First-principles data

orthorhombic GaY<sub>4</sub>N<sub>5</sub> (space group Imm2, No. 44) by DFT (PBEsol) => lowest optical phonon at the zone centre (negative if imaginary) 77.43 cm⁻¹, mean electronic relative permittivity 6.894, long-wavelength refractive index (mean over directions) 2.626
triclinic MgZnSeS (space group P1, No. 1) by DFT (r2SCAN) (remark: without LO-TO splitting) => highest zone-center phonon 353 cm-1
rhombohedral Ba<sub>2</sub>BN<sub>2</sub>I (space group R-3m, No. 166) by DFT (PBEsol) => static dielectric constant 9.0
Mn$_2$Si$_2$Y (space group I4/mmm), cell parameters taken from ScMn$_2$Si$_2$ by DFT (LDA) => density of states within about 0.2 eV of the Fermi level 0.563 states/eV per atom, spin polarisation near the Fermi level 26.48 %, largest spin moment on one atom 1.530 μB [measured: unstrained Mn2Si2Y (I4/mmm): ordered moment = 2.4 μB (for Mn)]
monoclinic Pd<sub>2</sub>Pt<sub>2</sub>Al (space group C2/m, No. 12) by vdW-DF-C09 (remark: doubtful: it includes the strain energy of another functional's geometry) => formation energy -0.52 eV/atom
trigonal Cd<sub>3</sub>MgSe<sub>2</sub>Te<sub>2</sub> (space group P3m1, No. 156) by PET-OMat-S (machine-learned potential) => bulk modulus 39 GPa
rhombohedral NaFePb<sub>2</sub>O<sub>6</sub> (space group R3, No. 146) by DFT (r2SCAN) => volume 13.0 Å³/atom
NaLi2N9 (space group C2/m) by SevenNet-l3i5 (machine-learned potential) => shear modulus (Hill average) 9.72 GPa, Young's modulus (Hill average) 26.65 GPa, highest zone-centre vibration of the computed cell 2231 cm⁻¹, energy of mixing from NaN3 and LiN3 in the R-3m structure 3.775 meV/atom, Poisson's ratio (Hill average) 0.370, longitudinal speed of sound in a polycrystal 5.140 km/s
tetragonal CaSnP<sub>2</sub> (space group I-42d, No. 122) by DFT (LDA) => volume 25.2 Å³/atom
cubic AgSnSb (space group F-43m, No. 216), +1.5% [001] uniaxial strain by PET-OMat-S+D3(BJ) (machine-learned potential) (remark: without LO-TO splitting) => highest zone-center phonon 116 cm-1
monoclinic InBiSb<sub>2</sub>O<sub>6</sub> (space group Pc, No. 7) by r²SCAN+D4 => electron effective mass 0.64 m_e
L12 Pt<sub>3</sub>Ag by HISS (remark: doubtful) => mean Fermi velocity 4.564 10⁵ m/s
cubic Nb<sub>3</sub>Rh (space group Pm-3n, No. 223), +1% strain along [110], no Poisson relaxation by DFT (r2SCAN) => density of states within about 0.2 eV of the Fermi level 0.655 states/eV per atom, energy relative to the unstrained cell 1.690 meV/atom, uniaxial stress, positive in tension 3.195 GPa
monoclinic SnGeSi (space group C2/m, No. 12) by PET-OMat-S (machine-learned potential) => volume 26.2 Å³/atom
orthorhombic Ti<sub>5</sub>Mo<sub>3</sub> (space group Pmm2, No. 25) by EAM (force field) => lowest optical phonon at the zone centre (negative if imaginary) 96.12 cm⁻¹
TiCu3Al4 (space group P4/mmm), on the lattice of TiCu3Zn4 by hybrid DFT (HSE06) => theoretical band gap 0.00 eV
cubic Li<sub>2</sub>PtIn (space group F-43m, No. 216) by rSCAN => volume 15.9 Å³/atom
trigonal HfSeTe (space group P3m1, No. 156), +3.6% strain along [11-20], no Poisson relaxation by r²SCAN+D3(BJ) => theoretical band gap 0.00 eV
B20 MnSi (space group P2<sub>1</sub>3, No. 198), under biaxial strain of +0.75% in the (001) plane by DFT (PBEsol) => volume 11.3 Å³/atom [measured: unstrained MnSi (P213): volume = 11.82 Å³/atom (diffraction)]
MgIn (space group P4/mmm) by MACE-MPA-0 (machine-learned potential) => lowest optical phonon at the zone centre (negative if imaginary) 128.2 cm⁻¹
monoclinic YP<sub>5</sub> (space group P2<sub>1</sub>/m, No. 11), +1.6% strain along [010], no Poisson relaxation by DFT (r2SCAN) (remark: without LO-TO splitting) => highest zone-center phonon 499 cm-1
MgAl2SeS2Te (space group P1) by DFT (PBEsol) => shear modulus (Hill average) 18.68 GPa, Young's modulus (Hill average) 47.91 GPa, Poisson's ratio (Hill average) 0.283, longitudinal speed of sound in a polycrystal 4.313 km/s, transverse speed of sound in a polycrystal 2.374 km/s
tetragonal Pt<sub>8</sub>Pd (space group I4/mmm, No. 139) by PET-OMat-S (machine-learned potential) (remark: without LO-TO splitting) => highest zone-center phonon 176 cm-1
orthorhombic CaYAgSSe<sub>2</sub> (space group Cmcm, No. 63) by DD-RSH-CAM => theoretical smallest direct gap 3.011 eV
tetragonal VGaRu<sub>2</sub> (space group P4/mmm, No. 123) by DFT (PBEsol) => lowest optical phonon at the zone centre (negative if imaginary) 125.8 cm⁻¹
rhombohedral SnHfO<sub>3</sub> (space group R3m, No. 160) by MACE-MPA-0 (machine-learned potential) => shear modulus (Hill average) 54.18 GPa, Young's modulus (Hill average) 142.0 GPa, elastic constant C11 228.8 GPa, elastic constant C12 108.6 GPa, elastic constant C13 77.55 GPa, elastic constant C33 165.1 GPa
Zr2Pd4ZnAl (space group P-3m1) by PET-OMat-S (machine-learned potential) => volume 17.3 Å³/atom
orthorhombic Al<sub>2</sub>BAs<sub>3</sub> (space group Imm2, No. 44), under biaxial strain of +0.5% in the (100) plane by HSE03 => volume 19.7 Å³/atom
orthorhombic W<sub>3</sub>Ge<sub>2</sub>Si<sub>4</sub> (space group C222, No. 21) by DFT (r2SCAN) (remark: doubtful: the gap is so narrow that the bands may be crossed or inverted) => theoretical band gap 0.02 eV
cubic Ca<sub>3</sub>SiO<sub>5</sub> (space group P-43m, No. 215) by r²SCAN+D4 (remark: doubtful) => hole mass (harmonic mean over directions) 2.349 m_e
Mg3Rh4Al (space group P4/mmm) by PET-OMat-S (machine-learned potential) => bulk modulus 126 GPa
rhombohedral Hf<sub>3</sub>Al<sub>2</sub>B<sub>4</sub> (space group R32, No. 155), -0.8% [1-100] uniaxial strain by PET-OMAD-S (machine-learned potential) (remark: without LO-TO splitting) => highest zone-center phonon 752 cm-1